Li4Ge in Pnma; r²SCAN; theoretical density 2.06 g/cc; ΔE vs. competing phases 24 meV/atom; cohesion energy 2.35 eV per atom; total DOS at the Fermi energy 0.24 per eV per atom
lithium beryllium phosphate in I-4; G0W0 with the Bethe-Salpeter equation (from r2SCAN); energy of the lowest-lying direct excitonic state at the G₀W₀+BSE level 9.59 eV; computed electron–hole binding energy counted in the optical gap E_opt 1.30 eV
TiBaGeO5 in C2/c; r²SCAN; magnetic moment 0.00 μB/atom
InGa3N4 in Pmn21; HSE; computed electronic band gap 2.38 eV; vs experiment: In0.25Ga0.75N (alloy, wurtzite, P63mc): band gap = 2.71 eV (film, spectroscopic ellipsometry)
Li3WO3F3 in I-4m2; r2SCAN+rVV10; magnetic moment 0.00 μB/atom
CeRb2F6 in Fm-3m; r2SCAN+U; volume 20.4 Å³ per atom
ScLi2 in P6/mmm; GGA-PBE; magnetic moment 0.21 μB/atom
PdSnF6 in R-3; r²SCAN; theoretical density 4.99 g/cc; ΔE vs. competing phases -58 meV/atom; cohesion energy 3.81 eV per atom